{"formula": "GaTe", "sg": "I4/mcm", "xc": "DFT-LDA", "volume [Å³/atom]": 26.1, "expt.": "GaTe (C2/m): volume = 29.94 Å³/atom (diffraction)"}
{"formula": "GeO5W", "sg": "Cm, #8", "xc": "GGA-PBEsol", "volume [Å³/atom]": 11.6}
{"formula": "BiSbSnTe4", "sg": "R3m, #160", "xc": "rev-vdW-DF2", "volume [Å³/atom]": 33.4}
{"formula": "OsO2", "sg": "P42/mnm", "xc": "MACE-MPA-0 (machine-learned potential)", "volume [Å³/atom]": 10.9, "expt.": "volume = 10.75 Å³/atom (diffraction)"}
{"formula": "copper (Cu)", "xc": "revPBE", "volume [Å³/atom]": 12.2, "expt.": "volume = 11.79 Å³/atom (293 K, diffraction)"}
{"formula": "GeSi5", "sg": "I-4m2, #119", "xc": "GGA-PBEsol", "volume [Å³/atom]": 20.5}
{"formula": "HgMnO3", "sg": "Pm-3m, #221", "xc": "r²SCAN", "volume [Å³/atom]": 10.6}
{"formula": "Fe6GePt", "sg": "P4/mmm, #123", "xc": "MACE-MPA-0 (machine-learned potential)", "volume [Å³/atom]": 12.6}
{"formula": "chalcopyrite magnesium silicon arsenide", "sg": "I-42d, #122", "xc": "r2SCAN+rVV10", "volume [Å³/atom]": 23.2}
{"formula": "Ca3GeSi5", "sg": "R3, #146", "xc": "GGA-PBE", "volume [Å³/atom]": 22.0}
{"formula": "thortveitite-type zinc pyrovanadate", "xc": "GGA-PBEsol", "volume [Å³/atom]": 12.0, "expt.": "volume = 12.71 Å³/atom (diffraction)"}
{"formula": "BiSbTe3", "sg": "R3m", "xc": "PBEsol+D3(BJ)", "volume [Å³/atom]": 31.6}
{"formula": "Cu2O8SSe", "sg": "Amm2, #38", "xc": "MACE-MPA-0 (machine-learned potential)", "volume [Å³/atom]": 12.5}
{"formula": "STeZn2", "sg": "P-4m2, #115", "xc": "PET-MAD-S 1.6+D3(BJ) (machine-learned potential)", "volume [Å³/atom]": 23.4}
{"formula": "O6Sn2TiZr", "sg": "P4mm, #99", "xc": "GGA-PBE", "volume [Å³/atom]": 14.3}
{"formula": "SSeSn", "sg": "P63mc, #186", "xc": "DFT-LDA", "volume [Å³/atom]": 22.9}
{"formula": "TbTe", "sg": "Fm-3m", "xc": "GGA-PBEsol", "remark": "doubtful: the cell may not be fully relaxed", "volume [Å³/atom]": 29.1, "expt.": "volume = 28.51 Å³/atom (diffraction)"}
{"formula": "Nb3Ta", "sg": "Fm-3m, #225", "xc": "PET-MAD-S 1.6 (machine-learned potential)", "volume [Å³/atom]": 18.2}
{"formula": "Mo2W", "sg": "Fmmm, #69", "xc": "GGA-PBEsol", "volume [Å³/atom]": 15.5}
{"formula": "orthorhombic dicobalt phosphide", "xc": "GGA-PBEsol", "volume [Å³/atom]": 10.2, "expt.": "volume = 10.92 Å³/atom (diffraction)"}
{"formula": "NaCl-type thorium mononitride", "xc": "DFT-LDA", "volume [Å³/atom]": 16.7, "expt.": "volume = 17.07 Å³/atom (diffraction)"}
{"formula": "Br6CdCs2Mg", "sg": "P-3m1, #164", "xc": "GGA-PBE", "volume [Å³/atom]": 35.6}
{"formula": "CsKAg2O2", "sg": "Immm", "xc": "MACE-MPA-0 (machine-learned potential)", "volume [Å³/atom]": 26.1}
{"formula": "GaTaO4", "sg": "I41/amd", "xc": "PET-MAD-S 1.6 (machine-learned potential)", "volume [Å³/atom]": 11.0}